Formula	Space group	Functional	Remark	Result	measured
Ba₂PrNbO₆	R3̄, #148	r²SCAN	4f levels left out	calculated minimum direct energy gap 3.63 eV	-
CdCrO4	Cmcm	r²SCAN	-	calculated minimum direct energy gap 2.45 eV	-
pseudowollastonite-type BaGeO₃	C2/c, #15	r²SCAN	-	calculated minimum direct energy gap 4.34 eV	-
MgCoF₄	I4₁md, #109	r²SCAN+U	-	calculated minimum direct energy gap 4.04 eV	-
aeschynite-type YCrWO₆	-	r²SCAN+U	-	calculated minimum direct energy gap 2.56 eV; calculated energy gap including spin-orbit interaction 2.36 eV	-
GaAl₂N₃	Cm, #8	r²SCAN	-	calculated minimum direct energy gap 3.88 eV	GaAl2N3 (alloy, P63mc): band gap 4.87 eV (film, optical transmittance and reflectance)
LaCrN₃	C2/c, #15	r²SCAN	-	calculated minimum direct energy gap 1.69 eV	-
Mg₄B₆O₁₂Se	I4̄3m, #217	r²SCAN	-	calculated minimum direct energy gap 6.08 eV	-
SrCr(PO₄)₂	C2/m, #12	r²SCAN+U	-	calculated minimum direct energy gap 0.39 eV	-
Zr₃WN₆	Cmc2₁, #36	r²SCAN	-	calculated minimum direct energy gap 2.27 eV; calculated energy gap including spin-orbit interaction 1.97 eV	-
K₂Mn₃V₂O₈(OH)₂	C2/m, #12	r²SCAN+U	-	calculated minimum direct energy gap 2.29 eV	-
Y₃AgO₆	P1̄, #2	r²SCAN	-	calculated minimum direct energy gap 1.55 eV	-